DFT results

crystal & space group & system & theory & average volume per atom [Å^3/atom] & lab value \\
\hline
trigonal TiMoS4 & P-3m1, #164 & -1.5% biaxial strain in the (0001) plane & PBE+D3(BJ) & 17.3 & - \\
cubic La4MgP4O & P-43m, #215 & - & r2SCAN+rVV10 & 24.5 & - \\
tetragonal NbNO & I41md, #109 & at 8 GPa & PBE & 12.8 & NbNO (P21/c) at ambient pressure: volume 10.65 Å³/atom (diffraction) \\
CsCl-type IrLu & - & - & BLYP & 19.7 & volume 18.46 Å³/atom (diffraction) \\
Li2CaSiO4 & P-3m1 & - & PBE+D3(BJ) & 10.7 & Li2CaSiO4 (I-42m): volume 10.33 Å³/atom (diffraction) \\
tetragonal AgCoZr4 & I422, #97 & - & PBE & 19.8 & - \\
orthorhombic Sn2Ni2CuAu3 & Amm2, #38 & -1.2% uniaxial strain along [100] & PET-OMat-S (machine-learned potential) & 17.2 & - \\
tetragonal Al3Ge2 & P4/mbm, #127 & - & PBEsol & 17.7 & - \\
α-GeTe & R3m, #160 & -1.2% uniaxial strain along [0001] & PBE & 28.7 & unstrained GeTe (Fm-3m): volume 27.27 Å³/atom (diffraction) \\
hexagonal MoP & P63/mmc, #194 & - & PBEsol & 14.1 & MoP (P-6m2): volume 14.35 Å³/atom (diffraction) \\
rhombohedral SiC & R3m, #160 & - & GFN1-xTB (tight binding) & 12.1 & SiC (P3m1): volume 10.35 Å³/atom (diffraction) \\
In6AlP5As2 & R3m & +1.5% biaxial strain in the (0001) plane & PET-OMat-S (machine-learned potential) & 27.0 & - \\
tetragonal Pb2KRbI6 & P4/mmm, #123 & - & PBEsol & 48.8 & - \\
AlVO4 & I41/a & - & PBEsol & 9.8 & - \\
Ba3SrZr2Nb2O12 & I4mm & - & PBEsol & 13.9 & - \\
Sc2Zn3Sb4 & P-43m & at 1 GPa & LDA & 27.0 & - \\